Simulation summary

Compound, Symmetry, System, Theory, Remark, Result, experimental value
AlPt2La, R-3m, -, HSE06, -, minimum optical phonon frequency ω_min at the Γ point (imaginary modes negative) 89.58 1/cm, -
IrScLa, P4/nmm, -, vdW-DF2, -, electronic DOS in a window of about ±0.2 eV centered on the Fermi energy 1.382 states/eV per atom, -
α-cristobalite germanium oxide, -, ε_biax = +1% in the (110) plane, HSE06, -, theoretical Eg (direct) 5.467 eV, "unstrained GeO2 (rutile, P42/mnm): band gap = 4.6 eV (single crystal, spectroscopic ellipsometry)"
In2Ba, P6/mmm, -, LDA, -, C13 25.61 GPa; C33 32.66 GPa; C44 21.20 GPa; Poisson's ratio νH in the Hill approximation 0.259; polycrystalline P-wave velocity 3.215 km s⁻¹; aggregate shear-wave velocity VS 1.833 km s⁻¹, -
PtGeSi, Imm2, -, optB88-vdW, -, minimum optical phonon frequency ω_min at the Γ point (imaginary modes negative) -58.47 1/cm, -
In2Ga3As4Bi, I-4m2, -, LAK, -, electronic DOS in a window of about ±0.2 eV centered on the Fermi energy 0.053 states/eV per atom, -
RhLiSSe, R3m, -, PBEsol, -, directionally averaged hole effective mass (harmonic mean) 1.426 m0, -
AuAlS2, I-42d, -, HSE06, -, theoretical band gap 1.91 eV, -
MoIrGeSi, P4mm, -, PBEsol, -, "bulk resistivity × MFP, directional mean 7.918 10⁻¹⁶ Ω m²; resistivity–mean free path product in the basal plane 7.596 10⁻¹⁶ Ω m²; ρ0 × λ (∥ c) 8.650 10⁻¹⁶ Ω m²; Poisson's ratio νH in the Hill approximation 0.398; polycrystalline P-wave velocity 5.118 km s⁻¹; aggregate shear-wave velocity VS 2.108 km s⁻¹", -
Ba2MnZn2As2O2, I4/mmm, -1% biaxial strain in the (001) plane, r2SCAN+rVV10, -, average volume per atom 18.8 Å³ per atom, -
Hg3ZnSeTe3, R3m, -, Stillinger-Weber (force field), without LO-TO splitting, highest-frequency Γ mode without LO–TO splitting 278 1/cm, -
ZnPtMg2, P4/mmm, -, PBEsol, -, elastic-constant Debye temperature TD 269.3 K, -